Simulation summary

| formula | symmetry | theory | remark | volume per atom [A^3/atom] | lab value |
|---|---|---|---|---|---|
| Be2HgZnSeTe3 | No. 25 | r2SCAN | - | 25 | - |
| Mg2HfZrRh2Ga2 | No. 115 | PBEsol | - | 17 | - |
| TaAuAl | No. 129 | PBEsol | - | 17 | - |
| Hg2Zn3CdS2Se4 | P1 | LDA | - | 24 | - |
| AlGa3TeS2Se | No. 8 | PET-OMAD-S+D3(BJ) (machine-learned potential) | - | 23 | - |
| Au | No. 166 | r2SCAN | - | 18 | Au (Fm-3m): volume 16.96 Å³/atom (diffraction) |
| In3Al6BC2 | No. 12 | vdW-DF2 | - | 18 | - |
| BaBiBO4 | C2/m | HSE06 | - | 16 | - |
| Pb6Te3SeBr4 | No. 1 | r2SCAN | - | 38 | - |
| Hf4TiC5 | No. 87 | MACE-MPA-0 (machine-learned potential) | - | 12 | - |
| Co7Rh | No. 44 | r2SCAN | - | 11 | - |
| Y5Ag | P4/mmm | PBEsol | - | 28 | - |
| BaAgSi | No. 198 | r2SCAN | - | 27 | - |
| Ba4SSe3 | No. 166 | r2SCAN | - | 36 | - |
| Sn2OFBr | No. 67 | HSE06 | - | 21 | - |
| CdScTa | Fmm2 | PBEsol | - | 20 | - |
| Hg4ZnSe4Te | Imm2 | r2SCAN | - | 29 | - |
| Ag4Al5 | P-1 | r2SCAN | - | 16 | - |
| Hf2ZrN4 | No. 63 | HSE06 | - | 12 | - |
| Sc2MoO6 | No. 121 | r2SCAN | - | 12 | - |
| Ta2AuAl | No. 99 | MACE-MPA-0 (machine-learned potential) | - | 17 | - |
| Mn2PtPd | Pmmm | PET-OMat-S (machine-learned potential) | not the ground state | 15 | - |
| Ag5Au3Al6 | No. 38 | EAM (force field) | - | 17 | - |
| SrRuO3 | P63/mmc | SevenNet-l3i5 (machine-learned potential) | - | 13 | SrRuO3 (Pnma): volume 12.08 Å³/atom (diffraction) |
| Ni3Te2Se4 | C2/m | SevenNet-l3i5 (machine-learned potential) | - | 20 | - |
| HfZn3Al3 | No. 166 | SevenNet-0 (machine-learned potential) | - | 18 | - |
| BaTa2Se3S3 | No. 8 | PET-MAD-S 1.6 (machine-learned potential) | - | 28 | - |
| InRuCo2C | Cmmm | PET-OMat-S (machine-learned potential) | - | 12 | - |
| Ge8Sn4SeSTe10 | No. 8 | r2SCAN | - | 29 | - |
| CrB-type ScSi | - | r2SCAN | - | 18 | - |
| Sr2SiGeS6 | No. 225 | r2SCAN | - | 21 | - |
| RuCo2NiPtAl5 | No. 38 | r2SCAN | - | 12 | - |